Computed values

α-magnesium dihydride (P4_2/mnm, #136) was studied in HSE, where its atomic volume equals 10.1 A^3/atom. As measured, it has a volume of 10.27 Å³/atom (diffraction).
Mg7Si4O14(OH)2 (C2, #5) was studied in PBE+D3, where its atomic volume equals 9.4 A^3/atom. In experiments on Mg7Si4O14(OH)2 (Pmma), the volume is 9.28 Å³/atom (diffraction).